{"formula": "SrPd4Ga6", "sg": "P-6m2", "case": "(11-20) surface", "xc": "DFT (r2SCAN)", "work function Φ [eV]": 4.04}
{"formula": "ZnBeSi2N4", "sg": "I-4", "xc": "hybrid DFT (HSE06)", "total magnetic moment per atom [μ_B/atom]": 0.00}
{"formula": "AgSnF6", "sg": "P-1", "xc": "DFT (r2SCAN)", "volume [Å³/atom]": 14.5, "observed": "volume 14.73 Å³/atom (diffraction)"}
{"formula": "GaAl2N3", "sg": "Cmc2_1", "xc": "the Bethe-Salpeter equation (on r2SCAN's bands)", "S_1 exciton binding energy (BSE) [eV]": 0.170, "energy offset ΔE of the lowest optically bright exciton from the lowest singlet state [meV]": 0.000, "energy of the first non-dark singlet exciton relative to the lowest singlet [meV]": 0.000, "first bright exciton's total oscillator strength [per nm³]": 0.42, "lowest bright exciton oscillator strength for optimally polarised light [per nm³]": 1.3}
{"formula": "Zr3SiO8(001) slab", "sg": "I-42m", "xc": "r2SCAN+rVV10", "specific surface energy [J m-2]": 1.63}
{"formula": "MgZnSnO4", "sg": "Imma", "xc": "hybrid DFT (HSE06)", "computed minimum direct band gap [eV]": 3.98}
{"formula": "ordered CdSe0.2S0.8", "sg": "R3m", "xc": "r2SCAN+rVV10", "BTE-calculated LTC along the a axis at room temperature using r2SCAN [W m-1 K-1]": 6.64, "BTE-calculated b-direction phonon thermal conductivity κ_ph at room temperature in r2SCAN [W m-1 K-1]": 6.64, "r2SCAN BTE lattice thermal conductivity along c at room temperature [W m-1 K-1]": 5.09, "phonon MFP at 50% of cumulative κ_L at room temperature from the Boltzmann transport equation with r2SCAN [nm]": 85.2, "isotropic average of the lattice thermal conductivity tensor at room temperature without isotopic disorder (phonon Boltzmann equation, r2SCAN meta-GGA) [W m-1 K-1]": 6.30, "four-phonon scattering rate of heat-carrying phonons normalized to their total rate at room temperature (Boltzmann equation, r2SCAN functional) [%]": 37.0}
{"formula": "Y4ThN5", "sg": "C2/m", "case": "spin-orbit: if heavy", "xc": "the Boltzmann equation for a metal (r2SCAN, scaled by Ziman's formula, with PBEsol's spin-orbit correction)", "ρ_ph(77 K) from Ziman's formula (r2SCAN, with any SOC correction) [μΩ-cm]": 1.11}
{"formula": "MgCd2S3", "sg": "Cmc21", "xc": "Boltzmann equation in r2SCAN+rVV10", "highest-to-lowest directional ratio of lattice thermal conductivity κ_l at room temperature obtained by solving the BTE with r2SCAN force constants": 1.28, "lowest principal lattice thermal conductivity at room temperature from the phonon Boltzmann equation with r2SCAN force constants [W m-1 K-1]": 5.42, "average frequency-normalised phonon broadening at room temperature from r2SCAN including dispersion interactions [%]": 1.3, "lattice thermal conductivity (κ_xx + κ_yy + κ_zz)/3 at room temperature (r2SCAN, BTE) [W m-1 K-1]": 6.13}
{"formula": "ordered Hf0.25Zr0.75", "sg": "P6_3/mmc", "xc": "DFT (r2SCAN)", "E_form [eV/atom]": 0.01}
{"formula": "BaZr6O13", "sg": "P-1", "xc": "r2SCANh", "computed minimum direct band gap [eV]": 5.39, "computed band gap with SOC [eV]": 5.33, "volumetric mass density [g/cm3]": 5.33, "decomposition energy ΔE_d (compound minus competing phases) [meV per atom]": 92}
{"formula": "ScTiNi2Sn2", "sg": "R3m", "xc": "r2SCAN, from the optical spectrum", "plasma frequency of the Drude term [eV]": 2.57}
{"formula": "α-rubidium azide(100) slab", "sg": "I4/mcm", "xc": "DFT (r2SCAN)", "specific surface energy [J m-2]": 0.22}
{"formula": "YNb6Sn6", "sg": "P6/mmm", "case": "(0001) surface", "xc": "DFT (r2SCAN)", "specific surface energy [J m-2]": 1.35}
{"formula": "Ca3V2O8 (calcium orthovanadate)", "sg": "C2/m", "xc": "hybrid DFT (HSE06)", "high-frequency dielectric constant": 3.43, "lowest optical phonon frequency at Γ [cm⁻¹]": -29, "highest Γ-point phonon frequency including LO–TO splitting [cm⁻¹]": 1038}
{"formula": "CaIn2Bi", "sg": "P4/mmm", "xc": "Meep, on r2SCAN+rVV10", "wire-grid polarizer extinction ratio at 193 nm [dB]": 7.0, "WGP transmittance at 193 nm [%]": 26}
{"formula": "Y2Pt2In", "sg": "P4/mbm", "xc": "the bands' velocities (r2SCAN, with PBEsol's spin-orbit correction)", "plasma energy ħω_p calculated with r2SCAN, including any SOC shift [eV]": 3.78}
{"formula": "Sm3Ir3Zn", "sg": "Cmcm", "xc": "DFT (r2SCAN)", "volumetric mass density [g/cm3]": 12.18, "decomposition energy ΔE_d (compound minus competing phases) [meV per atom]": 5, "density of states at the Fermi energy [per eV per atom]": 0.62}
{"formula": "CuAl", "sg": "Pm-3m", "xc": "Meep, on r2SCAN", "wire-grid polarizer extinction ratio at 193 nm [dB]": 12.6, "WGP transmittance at 193 nm [%]": 28}
{"formula": "Sr2GeN2", "sg": "Cmce", "xc": "r2SCAN+rVV10", "bulk modulus K [GPa]": 70}
{"formula": "Mo5Ge3", "sg": "I4/mcm", "xc": "DFT (r2SCAN)", "ω_p,mid/ω_p,max (principal values)": 0.88, "solar absorptance of a flat surface [%]": 38, "daylight transmittance at a film thickness of 10 nm [%]": 16, "−ε_1/ε_2 at 250 nm": 0.0329, "reflectivity at 250 nm [%]": 47, "polarization-dependent reflectance difference (250 nm) [points]": 4}
{"formula": "Sr5Bi3O", "sg": "I4/mcm", "xc": "DFT (r2SCAN)", "bulk modulus K [GPa]": 33}
{"formula": "Fe7Ni3", "sg": "C2/m", "xc": "DFT (r2SCAN)", "bulk modulus K [GPa]": 186}
{"formula": "hexagonal zinc telluride", "sg": "P6_3mc", "xc": "perturbation theory (r2SCAN)", "high-frequency dielectric constant ε_∞ used in the AMSET calculation": 7.7}